Task: estimate the SOGGA11 result for tetragonal SrMg₂P₂ [I4/mmm, no. 139].
Answer: formation energy -1.05 eV per atom

Task: estimate the PBEsol result for hexagonal Ti₃N [P6₃22, no. 182].
Answer: bulk modulus 169 GPa

Task: estimate the AM05 result for anatase-type ZrO2 [I41/amd] (remark: doubtful: it includes the strain energy of another functional's geometry).
Answer: energy relative to the P21/c structure 29.33 meV/atom

Task: estimate the HSE06 result for monoclinic Hf₃SnO₈ [P2, no. 3].
Answer: calculated band gap 5.51 eV

Q: What does r2SCAN+D3(BJ) give for trigonal TiPtS₂Se₂ [P3̄m1, no. 164]?
A: The volume is 20.3 Å³ per atom.

Q: What does rSCAN give for D03 Ta3W [Fm-3m]?
A: The density of states within about 0.2 eV of the Fermi level is 1.028 states/eV per atom and the mean Fermi velocity is 6.293 10⁵ m/s.

Task: estimate the r2SCAN+SOC result for tetragonal Mg₂AuSn [P4/mmm, no. 123].
Answer: mean Fermi velocity 11.34 10⁵ m/s

Q: What does CAM-B3LYP give for trigonal Sn₂TiO₄ [P3̄m1, no. 164]?
A: The elastic constant C33 is 191.5 GPa, the elastic constant C44 is 31.02 GPa, the Poisson's ratio (Hill average) is 0.358, the longitudinal speed of sound in a polycrystal is 4.766 km/s, the transverse speed of sound in a polycrystal is 2.242 km/s and the elastic Debye temperature is 290.8 K.

Q: What does PBEsol+DMFT give for tetragonal CoAuP [P4/nmm, no. 129]?
A: The largest lasting moment of a d shell in the paramagnet is 0.140 μB, the largest instantaneous moment of a d shell is 1.363 μB and the mass enhancement of the quasiparticles is 1.206.

Q: What does LDA give for NiCuC4N4 [Cmcm] (remark: doubtful: the run may have ended in a false, metastable or unconverged electronic or spin state)?
A: The net magnetic moment is 0.00 μB per atom.

Task: estimate the HSE06 result for rhombohedral ordered In₀.₂₅Ga₀.₇₅P₀.₂₅As₀.₇₅ [R3m, no. 160] (uniaxially strained by +3% along [11̄00], zero transverse strain).
Answer: calculated smallest direct gap 0.626 eV

Task: estimate the LDA result for Na3LiSr2O4 [Cm] (-1% biaxial strain in the (100) plane).
Answer: calculated smallest direct gap 2.814 eV

Task: estimate the SevenNet-l3i5 (machine-learned potential) result for Mg4Pd2GaAl [P-6m2].
Answer: elastic constant C44 14.09 GPa, Poisson's ratio (Hill average) 0.386, longitudinal speed of sound in a polycrystal 4.471 km/s, transverse speed of sound in a polycrystal 1.928 km/s and elastic Debye temperature 246.2 K

Q: What does HSE06 give for rhombohedral RbLi₂YCl₆ [R3̄, no. 148] (+5.4% shear deformation between [0001] and [11̄00])?
A: The calculated smallest direct gap is 6.838 eV, the energy relative to the unstrained cell is 1.296 meV/atom and the shear stress is 0.259 GPa.

Task: estimate the SOGGA result for Fe3Ni2 [I4/mmm].
Answer: volume 10.7 Å³ per atom

Q: What does PBEsol give for Pt4SeS3 [I-42m]?
A: The mean electron effective mass is 0.96 electron masses.

Task: estimate the HSE06 result for tetragonal CsNa₂CuS₂ [I4/mmm, no. 139].
Answer: calculated band gap 3.24 eV

Q: What does MACE-MPA-0 (machine-learned potential) give for LaNiSi [I41md] (remark: without LO-TO splitting)?
A: The highest zone-center phonon frequency is 269 cm⁻¹.

In the lab, SrGe2 (P-3m1) shows a volume of 25.11 Å³/atom (diffraction).
Task: estimate the r²SCAN result for tetragonal strontium digermanide [I4₁/amd, no. 141].
Answer: volume 25.5 Å³ per atom

Task: estimate the r²SCAN result for hexagonal MgNb₂B₆ [P6/mmm, no. 191].
Answer: resistivity at 300 K 12.7 μΩ cm

Q: What does rev-vdW-DF2 give for rhombohedral Al₂BiSe [R3̄m, no. 166] (remark: without LO-TO splitting)?
A: The highest zone-center phonon frequency is 246 cm⁻¹.

Q: What does PET-OMat-S (machine-learned potential) give for monoclinic Mg₅AsP₇ [Cm, no. 8]?
A: The volume is 18.9 Å³ per atom.

Q: What does BLYP give for trigonal PtSi₄C₄Sn [P3m1, no. 156] ((112̄0)-plane biaxial strain: +1.5%)?
A: The density of states within about 0.2 eV of the Fermi level is 0.147 states/eV per atom, the energy relative to the unstrained cell is 6.366 meV/atom and the mean in-plane stress, positive in tension is 4.952 GPa.

Task: estimate the rVV10 result for orthorhombic Cu₂Si₂S₃O₃ [Pmm2, no. 25].
Answer: mean distance from S to its nearest neighbour 2.140 Å